In experiments on Hf2CSn (P63/mmc), a = 3.32, c = 14.388 Å. Hf₂CSn MAX phase was studied in PBEsol, where its lattice constant a equals 3.300 Å and its lattice constant c equals 14.36 Å.
Within r²SCAN, orthorhombic PtPdGeSi (Pmn2₁, No. 31) is found to have a lattice constant a of 3.589 Å, a lattice constant b of 5.724 Å and a lattice constant c of 6.092 Å.
Within PBE+D3(BJ), trigonal HfZr₂Se₆ (P-31m, No. 162) is found to have a lattice constant a of 6.455 Å, a lattice constant c of 6.043 Å, a density of 6.357 g/cm³, a mean distance to the nearest neighbour of 2.671 Å and a mean spacing of the layers of 6.043 Å.
A Sb dopant on a Te site (next to 3 Mo) in hexagonal MoVTe₄ (P-6m2, No. 187) (dopant: Sb, 25%) was studied in rev-vdW-DF2, where its lattice constant a equals 3.513 Å, its lattice constant c equals 13.65 Å, its mean distance from the doped site to its 3 nearest neighbours equals 2.797 Å and its change in volume per atom equals -3.470 %.
Within PBE, Ga substituting for Si (site 7 of 7) in GeSi7 (Pm) (1 in 28) is found to have a lattice constant a of 6.434 Å, a lattice constant b of 3.857 Å, a lattice constant c of 6.729 Å, a mean distance from the doped site to its 4 nearest neighbours of 2.426 Å and a change in volume per atom of 0.396 %.
Within PBE, MoFePtNi (P4mm) is found to have a lattice constant a of 2.686 Å, a lattice constant c of 7.514 Å, a density of 12.42 g/cm³, a mean distance to the nearest neighbour of 2.603 Å and a shortest distance between two atoms of 2.542 Å.
Within PBE, rhombohedral Hg₅Se₂Te₃ (R3m, No. 160) is found to have a lattice constant a of 4.599 Å, a lattice constant c of 56.22 Å, a density of 7.467 g/cm³, a mean distance to the nearest neighbour of 2.776 Å and a shortest distance between two atoms of 2.701 Å.
Within PBEsol, monoclinic AlBP₂ (Cm, No. 8) is found to have a lattice constant a of 13.08 Å, a lattice constant b of 3.376 Å, a lattice constant c of 6.182 Å, a density of 2.638 g/cm³, a mean distance to the nearest neighbour of 2.053 Å and a β of the conventional cell of 113.1 °.
A Fe dopant on a Mg site in wurtzite MgO (P6₃mc, No. 186) (site fraction 1/18) was studied in PBEsol, where its lattice constant a equals 3.300 Å, its lattice constant c equals 5.030 Å, its mean distance from the doped site to its 4 nearest neighbours equals 1.997 Å and its change in volume per atom equals 0.233 %.
orthorhombic CdZn₃Sn₂O₈ (Imm2, No. 44) was studied in PBEsol, where its lattice constant a equals 6.107 Å, its lattice constant b equals 6.334 Å and its lattice constant c equals 8.881 Å.
trigonal WMoS₃Se (P3m1, No. 156) was studied in PBE+D3(BJ), where its lattice constant a equals 3.181 Å and its lattice constant c equals 24.51 Å.
A Sn dopant on a Ge site in orthorhombic Ba₂Ge (Pnma, No. 62) (site fraction 1/8) was studied in PBEsol, where its lattice constant a equals 8.390 Å, its lattice constant b equals 5.372 Å, its lattice constant c equals 10.10 Å, its mean distance from the doped site to its 9 nearest neighbours equals 3.608 Å and its change in volume per atom equals 1.591 %.
Within r²SCAN, trigonal CuZnO₂ (P3m1, No. 156) is found to have a lattice constant a of 3.190 Å and a lattice constant c of 15.69 Å.
Pb substituting for Rh in Rh2S3 (R-3c) (1 in 12) was studied in PBE, where its lattice constant a equals 6.083 Å, its lattice constant c equals 16.13 Å, its mean distance from the doped site to its 6 nearest neighbours equals 2.701 Å and its change in volume per atom equals 4.316 %.
Ge (P-3m1) (under -2% of biaxial strain in the (0001) plane) was studied in PBE, where its lattice constant a equals 3.983 Å and its lattice constant c equals 6.752 Å.
Experiment gives NaBF4 (Cmcm) a = 6.842, b = 6.272, c = 6.795 Å (293 K, synchrotron powder XRD, on the paper's own axes). Within PBEsol, orthorhombic NaBF₄ is found to have a lattice constant a of 6.840 Å, a lattice constant b of 6.163 Å and a lattice constant c of 6.853 Å.